Simulation summary

crystal, space group, system, theory, remark, result, lab value
U2Ir2Sn, P4/mbm, -, HSE06, -, density of states within about 0.2 eV of the Fermi level 0.534 states/eV per atom; spin polarisation near the Fermi level 22.22 %; largest spin moment on one atom 1.885 μB, -
C₆SiSn, Amm2, "ε = +2% along [010], all other strain components zero", sX-LDA, -, computed band gap 0.00 eV, -
Cs2SnH5F, I4mm, -, r2SCAN, -, onset of strong absorption (10 per μm) 4.876 eV; reflectance at 589 nm 7.748 %; refractive index at 589 nm 1.771; extinction coefficient at 589 nm 0.000; refractive index at 193 nm 2.215; extinction coefficient at 193 nm 0.927, -
Nb₂TaW₅, Cmcm, -, PBEsol, -, density of states within about 0.4 eV of the Fermi level 0.513 states/eV per atom; energy relative to the I4/mmm order -5.732 meV/atom, -
Zn2SnGeS6, R3, -, rev-vdW-DF2, -, formation energy -0.51 eV per atom, -
La₂STe₂, R-3m, -1.5% biaxial strain parallel to (0001), vdW-DF-cx, -, computed smallest direct gap 1.102 eV, -
hcp nickel, P6₃/mmc, "ε = +3% along [0001], all other strain components zero", PBEsol, -, mean distance to the nearest neighbour 2.446 Å; shortest distance from Ni to its first shell of neighbours 2.446 Å; longest distance from Ni to its first shell of neighbours 2.504 Å, -
gurimite (barium orthovanadate), -, -, r2SCAN, doubtful: it includes the strain energy of another functional's geometry, formation energy -3.18 eV per atom, -
Fe₂InTi, P4/mmm, -, MS0, doubtful, magnetic moment 0.81 μB per atom, -
CoRu₇, Fm-3m, -1.6% biaxial strain parallel to (001), r2SCAN, -, volume 12.9 Å³ per atom, -
Al₃As₄In₃P₂, P3m1, -1.5% biaxial strain parallel to (0001), r2SCAN, doubtful, electron effective mass 0.34 electron masses, -
Al₂AsBSb₂, P3m1, -, r2SCAN, -, formation energy 0.19 eV per atom, -
Pb₄Se₂SnTe₃, R-3m, "(0001)-plane biaxial strain: +2.25%, cell clamped out of plane", PBEsol, doubtful: the gap is so narrow that the bands may be inverted, hole mass (harmonic mean over directions) 0.101 m_e, -
C₂HfN₂W₃, C2/m, -, PET-OMat-S (machine-learned potential), -, lowest optical phonon at the zone centre (negative if imaginary) 102.1 cm⁻¹, -
Br₂GeLa₂, R-3m, -, DD-r²SCANH, -, computed band gap 1.03 eV, -
CdMgS₂, P4/mmm, -, r2SCAN, -, bulk modulus 82 GPa, -
BSb, P42/mnm, -, PBEsol, -, hole mass (harmonic mean over directions) 0.285 m_e, -
TaNbC2, P-3m1, at 16 GPa, r2SCAN, -, change in volume -5.443 %, -
Ba₂KP₂Rb, P-4m2, -, PBEsol, -, volume 36.6 Å³ per atom, -
SnGeBi4Te8, Cm, +3% uniaxial strain along [010], MACE-MPA-0+D3(BJ) (machine-learned potential), -, "energy relative to the unstrained cell 3.081 meV/atom; uniaxial stress, positive in tension 1.006 GPa", -
Ag7Au2, I4/mmm, -, PET-OMat-S (machine-learned potential), -, formation energy -0.04 eV per atom, -
Ge₂H₆KRb, Pm, -, Hartree-Fock, -, computed smallest direct gap 8.930 eV, -
K2NiF4-type O₄Sr₂V, -, -0.5% biaxial strain parallel to (100), PBEsol, -, volume 12.8 Å³ per atom, unstrained O4Sr2V (I4/mmm): volume = 13.22 Å³/atom (diffraction)
AlCoRu, P3m1, same cell size and shape as CoAgAl, r2SCAN, doubtful, elastic constant C44 62.46 GPa; Poisson's ratio (Hill average) 0.232; longitudinal speed of sound in a polycrystal 5.413 km/s; transverse speed of sound in a polycrystal 3.198 km/s; elastic Debye temperature 432.4 K, -
F₆GaSnTl, P3, -, HSE06, doubtful: it includes the strain energy of another functional's geometry, formation energy -2.40 eV per atom, -
Fe₂Nb₃V₃, Fmmm, Fmmm atomic arrangement with 50% mixed pairs, r2SCAN, -, formation energy 0.11 eV per atom, -
AlAsSSi, P3m1, +1% biaxial strain parallel to (0001), HSE06+D3, -, strain normal to the (0001) plane -0.840 %, -
Hf3IrAu2Al3, P-62m, -, PET-OMat-S (machine-learned potential), -, elastic constant C44 85.35 GPa; Poisson's ratio (Hill average) 0.303; longitudinal speed of sound in a polycrystal 4.284 km/s; transverse speed of sound in a polycrystal 2.275 km/s; elastic Debye temperature 288.8 K, -
Cr₂Nb₆Sn, Imm2, -, WC, -, density of states within about 0.2 eV of the Fermi level 1.052 states/eV per atom, -
red lead (Pb₃O₄), Pbam, "ε = +1% along [100], all other strain components zero", HSEsol+SOC, -, computed smallest direct gap 2.542 eV; hole mass (harmonic mean over directions) 0.722 m_e, -
CuRh₈, I4/mmm, -, PBEsol, -, formation energy 0.06 eV per atom, -
AgCrF₂Te, P4/mmm, magnetic configuration: parallel, r2SCAN, -, volume 18.0 Å³ per atom, -